Task: estimate the B3PW91 result for ordered AlTe<sub>0.5</sub>Se<sub>0.25</sub>S<sub>0.25</sub> [#156].
Answer: calculated minimum direct energy gap 2.462 eV

Q: What does AM05 give for MgAl [R-3m]?
A: The density of states within about 0.4 eV of the Fermi energy is 0.416 states/eV per atom.

Experimentally, MnS (α, Fm-3m) at ambient pressure has an ordered moment of 5 μB (for Mn, 4.2 K).
Task: estimate the r2SCAN meta-GGA result for MnS [P4/nmm] (at 2 GPa).
Answer: density of states within about 0.2 eV of the Fermi energy 0.457 states/eV per atom, ⟨v<sub>F</sub>⟩ 3.440 10⁵ m/s, electron spin polarization in an energy window around E<sub>F</sub> -9.01 % and max. atomic spin moment m<sub>s</sub> 1.596 μB

Q: What does rigid-ion Morse (force field) give for Sn2GeSiO8 [Pmmm] (+1.5% shear strain between [010] and [100])?
A: The strain energy per atom is 1.159 meV atom⁻¹ and the shear stress σ<sub>s</sub> is 2.378 GPa.

Q: What does GGA-PBEsol give for CuCl [P4/nmm]?
A: The relative energy (rocksalt phase = 0) is -114.7 meV atom⁻¹.

As measured, TiO2 (rutile, P42/mnm) at ambient pressure has a static permittivity of 173 (single crystal, along the principal crystal axis).
Task: estimate the GGA-PBE result for rutile titania [#136] (at 6 GPa).
Answer: static ε<sub>r</sub> 406.6

Q: What does r2SCAN meta-GGA give for MgZr<sub>2</sub>N<sub>3</sub>Cl [#123]?
A: The calculated band gap E<sub>g</sub> is 0.00 eV.

Task: estimate the GGA-PBEsol result for InBSb<sub>2</sub> [#115] (+3% uniaxial strain along [001]).
Answer: volume 25.6 Å³ per atom

Task: estimate the GGA-PBE result for CsBaSb<sub>4</sub> [#6].
Answer: a 5.484 angstrom, cell length b 4.316 angstrom, c 10.60 angstrom, crystallographic density D<sub>x</sub> 5.096 g cm⁻³, mean nearest-neighbour (NN) spacing 3.172 angstrom and conventional unit-cell parameter β 100.3 degrees

Task: estimate the r2SCAN+D3(BJ) result for VCl<sub>2</sub>I<sub>2</sub> [#65].
Answer: volume 28.8 Å³ per atom

Task: estimate the GGA-PBE result for La<sub>4</sub>HfZr<sub>2</sub>O<sub>12</sub> [#148].
Answer: direction-averaged hole mass m<sub>h</sub> (harmonic mean) 1.116 m_e

When ZrO2 (P21/c) is measured, the volume is 11.70 Å³/atom (diffraction).
Task: estimate the rigid-ion Morse (force field) result for rutile-type zirconium oxide [#136].
Answer: volume 12.8 Å³ per atom

Q: What does GGA-PBE give for C<sub>13</sub>Si<sub>3</sub> [#156]?
A: The calculated band gap E<sub>g</sub> is 0.00 eV.

Task: estimate the GGA-PBE result for TiSi<sub>3</sub>O<sub>8</sub> [#12] (+1.5% biaxial strain in the (010) plane).
Answer: calculated minimum direct energy gap 1.867 eV

Task: estimate the PBE+U result for Ag<sub>2</sub>Cr<sub>2</sub>MnO<sub>7</sub> [#113].
Answer: volume 15.5 Å³ per atom

Task: estimate the r2SCAN meta-GGA result for CaCdI<sub>4</sub> [#12] (remark: doubtful).
Answer: direction-averaged hole mass m<sub>h</sub> (harmonic mean) 0.718 m_e

Task: estimate the PBE+D3 result for Mg4SSe3 [Cm] (remark: doubtful: it includes the strain energy of another functional's geometry).
Answer: formation energy from the elements -1.34 eV per atom

Q: What does GGA-PBEsol give for PbGa<sub>9</sub> [#5]?
A: The crystallographic density D<sub>x</sub> is 7.141 g cm⁻³, the mean nearest-neighbour (NN) spacing is 2.689 angstrom, the a is 10.39 angstrom, the cell length b is 6.590 angstrom, the c is 5.710 angstrom and the conventional unit-cell parameter β is 97.02 degrees.

Task: estimate the r2SCAN meta-GGA result for PbRuPAs [P3m1].
Answer: formation energy from the elements 0.03 eV per atom

Task: estimate the r2SCAN meta-GGA result for Ag<sub>4</sub>FeSbO<sub>6</sub> [#15].
Answer: calculated band gap on the k-point mesh, which may exceed the true gap (0 if below 0.1 eV) 0.48 eV

Q: What does GGA-PBEsol give for CoNiO<sub>3</sub> [#148] (-4.5% biaxial strain in the (0001) plane, other dimensions held) (remark: doubtful)?
A: The strain energy per atom is 75.05 meV atom⁻¹.

Q: What does HSE06@PBE give for ordered InGa<sub>0.5</sub>Al<sub>0.5</sub>O<sub>3</sub> [#146]?
A: The calculated band gap E<sub>g</sub> is 3.45 eV.

Task: estimate the GGA-PBE result for SrFe2HfO6 [R3] (+3% biaxial strain in the (0001) plane).
Answer: calculated minimum direct energy gap 0.944 eV

Task: estimate the GGA-PBEsol result for GeBiSbS<sub>4</sub> [#119].
Answer: volume 23.1 Å³ per atom